Computed values

Calculations on neutral Al on the Cu site (Al_Cu) in AlCu in R-3m (calculated in a cell of 32 atoms) with PBEsol yield a density of states within about 0.4 eV of the Fermi level of 0.313 states/eV per atom. With PBEsol, we obtain for Sr11In3Al4 in Fm-3m a density of states within about 0.4 eV of the Fermi level of 0.770 states/eV per atom. Calculations on a neutral Cu-site vacancy (V_Cu) (3-fold site) in Cu2SnMoS6 in R3 (calculated in a cell of 30 atoms) with PBE yield a density of states within about 0.4 eV of the Fermi level of 0.418 states/eV per atom. With PBEsol, we obtain for Pd substituting for Pt (site 2 of 3) in Pt3NiAl6 in P3m1 (1 in 9) a density of states within about 0.4 eV of the Fermi level of 0.221 states/eV per atom. With RPBE, we obtain for cubic double perovskite Ba2FeMoO6 a density of states within about 0.4 eV of the Fermi level of 0.215 states/eV per atom, a spin polarisation near the Fermi level of -96.96 % and a largest spin moment on one atom of 3.703 μB. In experiments on it, the ordered moment is 4.1 μB (for Fe, 10 K, neutron powder diffraction). With r2SCAN, we obtain for SrFe2As2 in I4/mmm (remark: doubtful) a density of states within about 0.4 eV of the Fermi level of 0.678 states/eV per atom. Calculations on Cu substituting for Ni (Cu_Ni) in FeNiB2 in I-4m2 (10% Cu doping) with r2SCAN yield a density of states within about 0.4 eV of the Fermi level of 0.422 states/eV per atom, a spin polarisation near the Fermi level of -2.87 %, a net spin moment of the cell of 14.87 μB and a largest spin moment on one atom of 1.550 μB. With MS2, we obtain for InAl3C3 in P-6m2 a density of states within about 0.4 eV of the Fermi level of 0.234 states/eV per atom.